CaNi3 (R-3m): calculated and measured properties

### Lattice constant c
| source | value | notes |
|---|---|---|
| r2SCAN | 24.08 Å | calculated |
| experiment | 24.44 Å | trigonal PuNi3 type, single crystal, powder XRD |
| experiment | 24.45 Å | trigonal, hexagonal setting, powder, X-ray diffraction |
| experiment | 24.27 Å | rhombohedral, may contain small amounts of adjacent phases, X-ray diffraction |

### Band gap
| source | value | notes |
|---|---|---|
| SOGGA11 | 0.00 eV | calculated |
| LDA | 0.00 eV | calculated |
| PBEsol | 0.00 eV | calculated |
| r2SCAN | 0.00 eV | calculated |
| PBE | 0.00 eV | calculated |
| r2SCAN+rVV10 | 0.00 eV | calculated |
| PBEsol+DMFT | 0.00 eV | calculated |
| revTPSS | 0.00 eV | calculated |
| experiment | 0 eV | a metal, no gap |

### Lattice constant a
| source | value | notes |
|---|---|---|
| r2SCAN | 4.95 Å | calculated |
| experiment | 5.044 Å | trigonal PuNi3 type, single crystal, powder XRD |
| experiment | 5.052 Å | trigonal, hexagonal setting, powder, X-ray diffraction |
| experiment | 5.03 Å | rhombohedral, may contain small amounts of adjacent phases, X-ray diffraction |